Calculated properties

baddeleyite-type TaNO, ε_biax = +0.8% in the (010) plane by GGA-PBEsol => volume per atom 11 Å³ per atom; vs lab value: unstrained TaNO (P21/c): volume = 10.66 Å³/atom (diffraction)
SnAu₂Sb in #166, ε_biax = +0.75% in the (11-20) plane by PET-OMat-S (machine-learned potential) => volume per atom 24 Å³ per atom
Ti₃O₄ in #139 by N12 => volume per atom 10 Å³ per atom
CdSrSbH in #156 by DFT-LDA => volume per atom 22 Å³ per atom
Ba2SrGa2AsP3 in Cm by SevenNet-0 (machine-learned potential) => volume per atom 27 Å³ per atom
YSbO₂F₂ in #115 by r²SCAN => volume per atom 14 Å³ per atom
Cu₂SiO₃ in #44 by PET-OMat-S (machine-learned potential) => volume per atom 11 Å³ per atom
Y₄C₂SbP in #187 by HSE => volume per atom 21 Å³ per atom